Calculated properties

Fe$_{2}$CoNi (P$\bar{6}$m2), under biaxial strain of +2% in the (11$\bar{2}$0) plane, other dimensions fixed by PBEsol -> magnetic moment 1.75 μB per atom
YZn$_{3}$PAs$_{2}$ (P$\bar{6}$m2), (11$\bar{2}$0) biaxial strain, ε = +2.25% by LDA -> volume 25.2 Å³ per atom
cubic strontium difluoride by PBE -> theoretical band gap 6.84 eV
sodium lanthanum titanate (P4/mmm) by HSE03 -> theoretical band gap 3.13 eV
TiSnTe$_{4}$ (P2/m), -2% uniaxial deformation along [010] by PBE+D3(BJ) -> volume 28.4 Å³ per atom
ordered Zr$_{0.75}$Ti$_{0.25}$Si (Pm) by r2SCAN -> formation energy -0.91 eV per atom
HfWTe$_{8}$ (P422) by PBEsol -> lattice constant a 6.478 Å, lattice constant c 6.857 Å, density 7.983 g/cm³, mean distance to the nearest neighbour 2.836 Å
Mg$_{2}$TiGeO$_{6}$ (R3), +0.8% uniaxial deformation along [0001] by SCAN -> electron effective mass 1.51 electron masses
Pb2SnTiO6 (Pmm2) by TPSS (remark: doubtful) -> hole mass (harmonic mean over directions) 0.673 m_e
ordered Sc$_{0.5}$In$_{0.5}$N (Pna2$_{1}$) by r2SCAN -> electron effective mass 0.48 electron masses
Ga$_{2}$AlAs$_{3}$ (Cm) by SevenNet-0 (machine-learned potential) -> volume 23.7 Å³ per atom
ordered Ge$_{0.25}$Si$_{0.75}$ (P2/m), under biaxial strain of +2.4% in the (001) plane, other dimensions fixed by PBEsol -> theoretical smallest direct gap 0.229 eV
Ge$_{3}$Hf$_{3}$N$_{8}$ (P$\bar{6}$), (0001) biaxial strain, ε = -2% by PET-OMat-S (machine-learned potential) -> energy relative to the unstrained cell 9.004 meV/atom, mean in-plane stress, positive in tension -4.800 GPa
cinnabar mercuric telluride, under 0.5 GPa by PET-MAD-S 1.6 (machine-learned potential) -> volume 32.3 Å³ per atom; vs lab value: HgTe (F-43m) at ambient pressure: volume = 33.50 Å³/atom (diffraction)
rubidium tin tribromide (Pm$\bar{3}$m), (111) biaxial strain, ε = +1% by PBEsol (remark: doubtful: the gap is so narrow that the bands may be inverted) -> electron effective mass 0.06 electron masses
RhNiCu (I4mm) by PBEsol -> magnetic moment 0.43 μB per atom